Simulation summary

## Cd3MgS4 [Cmmm]
HSE06@PBE results
calculated Eg^dir: 1.100 eV

## rutile HfO2 [P42/mnm], +3% uniaxial strain along [110]
GW (G0W0 from LDA) results
calculated Eg^dir: 5.761 eV
measured: unstrained HfO2 (monoclinic, P21/c): smallest direct gap 5.61 eV (powder, 300 K, diffuse reflectance)